MoRu5Si4 in P4/mmm | MACE-MPA-0 (machine-learned potential) | mean atomic volume: 13 Å³/atom
PbCO3 in Pmmn, at 2 GPa | rev-vdW-DF2 | mean atomic volume: 12 Å³/atom; vs observed: PbCO3 (Pnma) at ambient pressure: volume = 13.54 Å³/atom (diffraction)
HfZr2S3Se3 in Cm | PET-OMat-S+D3(BJ) (machine-learned potential) | mean atomic volume: 23 Å³/atom
MgVO3 in Cmcm, (100)-plane biaxial strain: +1.6% | DFT-PBEsol | mean atomic volume: 14 Å³/atom; vs observed: unstrained MgVO3 (Cmmm): volume = 13.88 Å³/atom (diffraction)